Calculated properties

Ba8Pt5 (Amm2) by DFT-r2SCAN → atomic volume 35.1 Å3/atom
CaB2C2 (I4/mcm) by a photodiode's simulation (drift-diffusion, with HSE06's gap and AMSET on r²SCAN's bands) → photodiode f_3dB 7.72 GHz, bandwidth × quantum efficiency 3.31 GHz, saturation current density J_sat 1860.2 A/cm², QE at 670 nm 43 %
Sr3Al2O6 (C2/c) by DFT-HSE06 → heat of formation -2.98 eV/atom; vs experiment: Sr3Al2O6 (Pa-3): formation enthalpy = -844.79 kcal/mol (298 K)
antiperovskite Ti3InN by DFT-r2SCAN → calculated Eg 0.00 eV
Mn6FeRh (P4/mmm) by DFT-r2SCAN → net spin moment 1.11 Bohr magnetons per atom
SrCo2Ga3(100) slab (Cmcm) by DFT-r2SCAN → E_vac − EF 2.77 eV
Rb2KCrCl6 (Fm-3m) by DFT-HSE06 → calculated Eg 4.19 eV
Tl3NbS4 (I-43m) by HSE06+D3 → calculated smallest valence-to-conduction band separation at the same k-point 3.06 eV, crystal density 6.41 g/cc, formation energy with respect to competing phases 11 meV/atom; vs experiment: band gap = 2.58 eV
A15 Nb3Ge (Pm-3n) by DFT-r2SCAN → crystal density 8.57 g/cc, formation energy with respect to competing phases 50 meV/atom, cohesive energy 6.11 eV/atom, total density of states (TDOS) at EF 1.33 per eV per atom; vs experiment: density = 8.47 g/cm³ (β-W type, X-ray density)
Ho6WO12 (R-3) by DFT-r2SCAN → crystal density 9.00 g/cc, formation energy with respect to competing phases -16 meV/atom
BeHCl (Immm) by r²SCAN+rVV10 → heat of formation -0.85 eV/atom
Zr4SiC2(023) slab (Cmcm) by DFT-r2SCAN → E_vac − EF 3.52 eV
CdZnSeS (R3m) by HSE06+D3 → calculated smallest valence-to-conduction band separation at the same k-point 2.29 eV, crystal density 5.15 g/cc, formation energy with respect to competing phases 34 meV/atom; vs experiment: Cd0.5Zn0.5S0.5Se0.5 (wurtzite, P63mc): band gap = 2.45 eV (film, 300 K, optical transmission)
Lu3Pd4 (R-3), wavelength: 633, thickness: 10 by DFT-r2SCAN → smallest principal value of ħω_p 3.29 eV, intermediate-to-maximum principal plasma frequency ratio 1, reflectivity R(λ = 633 nm) 57 %, plasmonic quality factor −ε1/ε2 at 633 nm 0.55, CIELAB L* 74, a* (CIE 1976 L*a*b*) 7
Fe4Al (I4/m), (121) surface by DFT-r2SCAN → E_vac − EF 4.73 eV
ZnTaO3 (P-31m), temperature: 300 by DFT-r2SCAN → c-axis κ_lat at 300 K from first-principles Boltzmann transport (r²SCAN) 0.89 W m⁻¹ K⁻¹, κL(isotopically pure)/κL(natural) − 1 (r2SCAN, 300 K) 0.16 %